Simulation summary

AgAl4CuIr2 (P4mm) | DFT-PBEsol | volume per atom: 13.9 A^3/atom
MgPb2SnTe4 (R3m) | CHGNet 0.3.0 (machine-learned potential) | volume per atom: 32.7 A^3/atom
CdZn5S4Te2 (P3m1) | DFT (r2SCAN) | volume per atom: 23.3 A^3/atom
BaP2RhRu (I-4m2) | DFT (r2SCAN) | volume per atom: 19.9 A^3/atom
Co2Ga3 (P-3m1) | DFT (r2SCAN) | volume per atom: 13.4 A^3/atom
Ta3In (P4/mmm), +1.2% biaxial strain in the (100) plane | HISS+SOC | volume per atom: 18.8 A^3/atom
Sc3SeTe2 (Immm) | MACE-MPA-0 (machine-learned potential) | volume per atom: 23.8 A^3/atom
BaSrMg (Imma) | DFT-PBEsol | volume per atom: 44.3 A^3/atom
Hg3La4Zn (P4/mmm), P = 8 GPa | DFT (r2SCAN) | volume per atom: 25.5 A^3/atom
CdCl6In2Pb (R3) | PET-MAD-S 1.6 (machine-learned potential) | volume per atom: 30.7 A^3/atom
Cs2I2Na2O (I4/mmm) | MACE-MPA-0 (machine-learned potential) | volume per atom: 35.7 A^3/atom
AlBi2O6Sc (R3) | Hartree-Fock (remark: doubtful) | volume per atom: 13.3 A^3/atom
O6Sc2TiZn (R-3) | SevenNet-0 (machine-learned potential) | volume per atom: 11.6 A^3/atom
Cs2RuZnC6N6 (Fm-3m) | hybrid DFT (HSE06) | volume per atom: 18.9 A^3/atom
GaMgSe2Te2Tl (C2) | DFT-PBEsol | volume per atom: 29.8 A^3/atom
rutile SnO2 (P42/mnm), -1% uniaxial strain along [001] | MACE-MPA-0 (machine-learned potential) | volume per atom: 12.5 A^3/atom [experiment: unstrained SnO2 (P42/mnm): volume = 11.92 Å³/atom (diffraction)]
Al3PSb2 (P3m1) | vdW-DF3-opt1 | volume per atom: 26.1 A^3/atom
InRh2Zn (P4/mmm) | SCAN+rVV10 | volume per atom: 14.6 A^3/atom
In4SbSn (P4/mmm) | DFT (r2SCAN) | volume per atom: 27.0 A^3/atom
AuSe (C2/m) | DFT (LDA) (remark: doubtful: it relaxed to a cell whose proportions differ from the given one's by over 8%) | volume per atom: 21.0 A^3/atom [experiment: volume = 23.02 Å³/atom (diffraction)]
FeRbSe2 (C2/c) | GAM | volume per atom: 32.1 A^3/atom
Co2GaZn (Fm-3m) | DFT-PBEsol | volume per atom: 11.3 A^3/atom
BaMgSb2Sr (Cmc2_1) | DFT-PBEsol | volume per atom: 34.6 A^3/atom
RbK2ScCl6 (R-3) | DFT-PBEsol | volume per atom: 31.4 A^3/atom
AgF6Ti (P-1), +0.5% biaxial strain parallel to (001) | MACE-MPA-0 (machine-learned potential) | volume per atom: 16.4 A^3/atom [experiment: unstrained AgF6Ti (P-1): volume = 14.10 Å³/atom (diffraction)]
AlMo2N4W (P3m1) | PET-OMAD-S (machine-learned potential) | volume per atom: 11.3 A^3/atom
BaCaTe2 (R-3m) | DFT-PBEsol | volume per atom: 36.3 A^3/atom
BaRhGeSi2 (I4mm) | SCAN+rVV10 | volume per atom: 19.6 A^3/atom
Ge2H3NaO5 (P1) | DFT (r2SCAN) | volume per atom: 13.5 A^3/atom
YLuAgO2 (I4mm) | HISS | volume per atom: 17.8 A^3/atom
CaSiTeO6 (P-6c2) | r2SCAN+D3(BJ)-ATM | volume per atom: 11.8 A^3/atom
FeSi (Pm-3m), +2% biaxial strain in the (001) plane | DFT-PBEsol | volume per atom: 10.5 A^3/atom